DFT results

| compound | symmetry | case | functional | remark | result | measured |
|---|---|---|---|---|---|---|
| HZO (HfZrO₄) | #113 | (001) facet, 6.4 Å film | DFT-PBEsol | - | calculated bandgap 4.03 eV | - |
| ScAlN2 | P3m1 | (11-20) surface, 5.0 Å film | DFT-PBE | - | surface energy σ 1.54 J/m2 | - |
| strontium titanium tin oxide (Sr₂TiSnO₆) | #12 | neutral strontium vacancy, 30-atom cell | DFT-r2SCAN | - | largest single-site spin moment (m_max) 0.177 μ_B | - |
| barium stannate (BaSnO₃) | #65 | neutral oxygen vacancy (site 2 of 2), under -1.2% of biaxial strain in the (110) plane, 30-atom cell, from the pure elements | DFT-PBE | - | energy of formation 3.62 eV | - |
| Pt-Cu-Al compound PtCu₂Al₂ | #12 | (001) facet, 17.8 Å film | DFT-PBE | - | density of states within about 0.2 eV of the Fermi energy 0.307 states/eV per atom | - |
| W₂SSe₃ | #12 | isolated sheet, 1 layer | PBE+D3(BJ) | doubtful | EA 3.37 eV | - |
| La2NbCrGe6 | P-3m1 | - | DFT-PBEsol | - | longitudinal wave velocity of the polycrystalline aggregate 5.208 km s⁻¹; shear sound speed (polycrystalline) 3.074 km s⁻¹; θ_D from the mean sound velocity 374.9 K | - |
| nickel cobalt boride (NiCoB₂) | #11 | - | DFT-PBEsol | - | V/N 7.7 Å^3/atom | - |
| corundum-type indium oxide | #167 | (0001) facet, 9.8 Å film | optB88-vdW | - | EA 5.40 eV | In2O3 (Ia-3): electron affinity 4.45 eV |
| Ir-Cu-Al compound IrCu₃Al₈ | #21 | zinc at the aluminum position (next to 11 Al, 2 Cu and 2 Ir), 12.5% Zn | DFT-r2SCAN | - | density of states within about 0.4 eV of the Fermi energy 0.345 states/eV per atom | - |
| cadmium selenide (CdSe) | - | (110) thin film, about 13 Å thick, with S for the outermost Se | PBE+D4 | - | ionisation energy 5.81 eV | - |
| barium phosphide (Ba₃P₄) | #43 | (010) facet, 18.3 Å film | DFT-r2SCAN | - | ionisation energy 2.87 eV | - |
| barium zirconate (BaZrO₃) | #65 | indium at the zirconium position, under +0.8% of biaxial strain in the (110) plane, 25% In | DFT-PBE | doubtful | M_tot per cell 0.431 μ_B; largest single-site spin moment (m_max) 0.034 μ_B | - |
| B2 ZnCu | - | - | DFT-PBEsol | - | length of lattice vector a 2.914 angstrom; density ρ 8.650 g cm⁻³; ⟨d_NN⟩ 2.524 angstrom; minimum interatomic distance 2.524 angstrom | a = 2.958 Å, density 8.32 g/cm³ (zhanghengite, calculated from X-ray cell) |
| Fe-Ru compound Fe₇Ru | #229 | neutral ruthenium vacancy, 32-atom cell | DFT-PBEsol | - | mean radial shift ⟨Δr⟩ of the defect's first neighbours (negative if inward) -0.105 angstrom; maximum change in position of a host atom 0.105 angstrom | - |
| PbSiGe₂ | #156 | (112̄0) facet, 8.3 Å film | DFT (LDA) | - | surface energy σ 0.86 J/m2 | - |
| WTeCrMoO12 | P4 | - | PET-MAD-S 1.6 (machine-learned potential) | doubtful: the cell and its end members may not have kept one structure | formation energy referenced to the P4 phases of WTeMo₂O₁₂ and WTeCr₂O₁₂ 21.75 meV per atom | - |
| AgKCsSbCl₆ | #216 | - | DFT-PBEsol | - | density ρ 3.496 g cm⁻³; ⟨d_NN⟩ 2.849 angstrom; length of lattice vector a 10.53 angstrom; average nearest-neighbor distance around Cs (CN = 12) 3.722 angstrom; average nearest-neighbor distance around K (CN = 12) 3.722 angstrom | - |
| SnGeTe2 | P4/mmm | neutral Sn vacancy, 32-atom cell, from the pure elements | PET-OMat-S (machine-learned potential) | - | energy of formation 0.53 eV | - |
| CdZn5O6 | Pmm2 | - | PBE0@PBE | - | calculated largest energy gap near the Fermi level 2.696 eV; calculated electronic gap between occupied and empty levels 2.696 eV | - |
| L10-ordered GaMn | - | (110) facet, 9.6 Å film | PBE+rVV10L | - | magnetization M 1.43 μB/atom | - |
| hP12-WB2 | P63/mmc | - | DFT-r2SCAN | - | length of lattice vector a 3.015 angstrom; length of lattice vector c 13.96 angstrom | a = 2.986, c = 13.887 Å (polycrystal, Guinier X-ray powder diffraction) |
| B11 ZrAg | P4/nmm | neutral Zr vacancy, 32-atom cell | DFT-r2SCAN | - | mean radial shift ⟨Δr⟩ of the defect's first neighbours (negative if inward) -0.076 angstrom; maximum change in position of a host atom 0.241 angstrom | - |
| cobalt nickel platinum silicide (CoNiPtSi₆) | #44 | - | DFT-PBEsol | - | V/N 13.7 Å^3/atom | - |
| FeSiO3 | C2/c | (001) surface, 7.5 Å film | DFT-PBE | - | ⟨d_NN⟩ 1.698 angstrom; geometric slab thickness excluding atomic radii 6.216 angstrom; minimum interatomic distance 1.574 angstrom | - |
| indium gallium antimonide (In₂GaSb₃) | #119 | - | DFT-PBE | - | length of lattice vector a 4.596 angstrom; length of lattice vector c 19.49 angstrom; density ρ 5.362 g cm⁻³; ⟨d_NN⟩ 2.794 angstrom; minimum interatomic distance 2.736 angstrom | - |
| Fe-Co-Ni compound Fe₈Co₅Ni₃ | #10 | - | DFT-r2SCAN | - | density of states within about 0.4 eV of the Fermi energy 0.655 states/eV per atom; spin polarisation of the electronic states near the Fermi level -61.74 %; largest single-site spin moment (m_max) 2.988 μ_B | - |
| aluminum arsenide (AlAs) | - | neutral lithium in an interstitial position, 54-atom cell, Al-rich | DFT-PBEsol | doubtful: it includes the strain energy of another functional's geometry | energy of formation 0.11 eV | - |
| SnMnSrBaO₆ | #156 | - | SevenNet-l3i5 (machine-learned potential) | - | frequency of the highest optical mode at Γ in the computed cell 617.4 cm^-1 | - |
| tin platinum selenide (SnPt₂Se₆) | #12 | isolated sheet, 1 layer | PBE+D3(BJ) | - | cleavage energy 0.47 J/m2 | - |
| trigonal tellurium | - | (101̄1) facet, 8.4 Å film | DFT-HSE06 | doubtful: the step to a band edge, which was taken from another method's bands, may not hold here | calculated bandgap 0.00 eV | bulk Te (P3121): band gap 0.34 eV (bulk) |
| Sr2N | R-3m | (11-20) surface, 7.6 Å film | DFT-r2SCAN | doubtful: it includes the strain energy of another functional's geometry | surface energy σ 0.63 J/m2 | - |